Simulation summary

Li-In-Ga compound Li₃InGa (space group R3m, rhombohedral), (112̄0) surface, 9.0 Å film; PBEsol; DOS within ~0.2 eV of E_F: 0.310 states/eV per atom
rhombohedral CrCl₃, neutral vacancy on the chromium sublattice (VCr), 32-atom cell; rev-vdW-DF2; total spin magnetic moment of the cell: 18 μ_B; highest spin moment of any atom: 2.813 μ_B
zirconium titanium nitride (ZrTi₂N₃) (space group Immm, orthorhombic); r²SCAN; DOS within ~0.2 eV of E_F: 0.417 states/eV per atom
Bi4S3Te3 (space group P-1), neutral Bi interstitial, 30-atom cell; PBEsol+D3; theoretical energy of the lowest unoccupied state relative to the highest occupied state: 0.000 eV
hafnium silicide (HfSi) (space group P6₃/mmc, hexagonal), (101̄0) surface, 9.6 Å film; PBEsol; average nearest-neighbor distance: 2.653 Å; film thickness (nucleus to nucleus): 8.244 Å; separation of the closest pair of atoms: 2.643 Å
zinc-blende AlP (space group F-43m), (110) surface, 3.9 Å film; PBE+D3(BJ); theoretical band gap: 2.20 eV; vs measured: bulk AlP (F-43m): band gap = 2.45 eV (300 K, indirect absorption edge)
alpha-AlLiO₂; PBE; cell volume per atom: 8.3 Å³/atom; vs measured: AlLiO2 (P41212): volume = 10.43 Å³/atom (345 K, diffraction)
sulvanite-type TaCu₃Se₄; PBEsol; average electron effective mass: 1.07 mₑ
rock-salt YN (110) surface, 10.3 Å film; PET-MAD-S 1.6 (machine-learned potential); surface formation energy: 2.33 J m-2
Ta (space group Im-3m); r²SCAN; DOS within ~0.4 eV of E_F: 1.211 states/eV per atom; direction-averaged Drude plasma frequency: 9.098 eV; direction-averaged ρλ: 4.224 10⁻¹⁶ Ω m²; vs measured: plasma energy = 7.2 eV (295 K, Drude fit)
GaAlSb2 (space group Cm), (010) surface, 8.4 Å film; LDA; work function: 4.66 eV
Al-V-Re compound AlVRe₂ (space group F4̄3m, cubic); PET-OMAD-S (machine-learned potential); v_t (polycrystal): 2.261 km s⁻¹; Debye temperature from elastic constants: 315.6 K
ilmenite-type LiAsO₃ (space group R3̄, rhombohedral); LDA; cell volume per atom: 9.4 Å³/atom; vs measured: volume = 9.48 Å³/atom (diffraction)
rubidium molybdenum silver chloride (Rb₂MoAgCl₆) (space group Fm3̄m, cubic), sulfur dopant on a chlorine site (SCl), 1 in 18; PBEsol; total spin magnetic moment of the cell: 8 μ_B; highest spin moment of any atom: 2.377 μ_B
Hf₃Si₃N₈ (space group R3, rhombohedral), sulfur dopant on a nitrogen site (SN) (next to 3 Si), 1 in 16; PBEsol; lattice parameter a: 9.515 Å; lattice parameter c: 6.570 Å; average bond length at the dopant site (3 nearest neighbors): 2.249 Å; relative change in volume per atom: 6.957 %
HfSiSe (100) surface (space group P4/nmm, tetragonal), 8.9 Å film; revPBE (remark: doubtful: it includes the strain energy of another functional's geometry); surface formation energy: 1.67 J m-2
Ga₃P₂As (space group I4̄m2, tetragonal); HSE06@PBE; theoretical minimum direct energy gap: 2.166 eV
lanthanum yttrium lutetium oxide (La₂YLuO₆) (space group Cm, monoclinic); MACE-MPA-0 (machine-learned potential) (remark: without LO-TO splitting); top zone-centre optical mode: 527 cm⁻¹
In (space group I4/mmm), neutral In vacancy, 27-atom cell; AM05; DOS within ~0.4 eV of E_F: 0.479 states/eV per atom
ordered Zr₀.₂₅Ti₀.₇₅O₂ (space group Cm, monoclinic), neutral vacancy on the titanium sublattice (VTi) (site 3 of 3), 36-atom cell; r²SCAN; total spin magnetic moment of the cell: 4 μ_B; highest spin moment of any atom: 0.610 μ_B
WSSe, sheet; HSE06 (remark: doubtful); ionization potential: 5.54 eV
thorutite (Ti₂ThO₆), (010) surface, 7.6 Å film; r²SCAN; average nearest-neighbor distance: 1.886 Å; film thickness (nucleus to nucleus): 6.166 Å; separation of the closest pair of atoms: 1.761 Å
Li-Ga compound Li₂Ga (space group Cmcm, orthorhombic); PBEsol; DOS within ~0.4 eV of E_F: 0.244 states/eV per atom
hexagonal Ta₅Si₃ (space group P6₃/mcm, hexagonal), neutral nitrogen in an interstitial position (Nᵢ), 32-atom cell; PBEsol; DOS within ~0.4 eV of E_F: 0.472 states/eV per atom